| formula | symmetry | case | measured | method | remark | result |
|---|---|---|---|---|---|---|
| TiRuO4 | P21/c | +3% biaxial strain in the (010) plane | - | r2SCAN | - | magnetic moment 0.3 Bohr magnetons per atom |
| Rb2PbO3 | Cmc21 | -3% (001) biaxial strain | Rb2PbO3 (Cmc21): a = 10.84, b = 7.49, c = 6.01 Å (on the paper's own axes); unstrained Rb2PbO3 (Pnma): density 5.84 g/cm³ (single crystal, X-ray density, X-ray diffraction) | PBE | - | length of lattice vector a 10.82 Å; lattice constant b 7.242 Å; c 6.219 Å; volumetric mass density 5.808 g cm⁻³; mean distance to the closest neighbouring atom 2.338 Å; shortest O–X distance (X in the first shell) 2.041 Å |
| BiNbTe4 | P-6m2 | - | - | rev-vdW-DF2 | without LO-TO splitting | ω_max(Γ) 220 cm⁻¹ |
| Te-I | - | +1.5% (0001) biaxial strain | unstrained Te (P3121): band gap 0.33 eV | PBE+D3(BJ) | doubtful: the gap is so narrow that the bands may be crossed or inverted | calculated E_g 0.1 eV |
| ordered RbSnCl1.5I1.5 | Pmmm | - | - | PET-OMat-S (machine-learned potential) | - | mean atomic volume 42 A^3/atom |
| Fe2GaSb | P21 | (001) in-plane biaxial strain of -2.4%, no out-of-plane cell relaxation | - | PBE | - | mean distance to the closest neighbouring atom 2.474 Å; shortest Sb–X distance (X in the first shell) 2.494 Å; maximum first-shell bond length around antimony 3.054 Å |
| Mg3Tm | Pm-3m | - | - | PBEsol | - | magnetic moment 0.3 Bohr magnetons per atom |
| ordered PbGe0.5Si0.5O4 | Pmmm | - | - | PET-OMAD-S (machine-learned potential) | - | mean atomic volume 12 A^3/atom |
| HfSiO4 | Cmmm | - | HfSiO4 (I41/amd): volume 10.73 Å³/atom (diffraction) | PBE | - | mean atomic volume 10 A^3/atom |
| Li2MgGa | P63/mmc | - | - | r2SCAN | - | E_f -0.2 eV/atom |
| ordered Hf0.5Ti0.5O2 | P4/mmm | - | - | PBEsol | doubtful | directionally averaged hole effective mass (harmonic mean) 0.628 m_0 |
| BaFeCu9As4 | C2/m | - | - | PBE | - | E_f -0.1 eV/atom |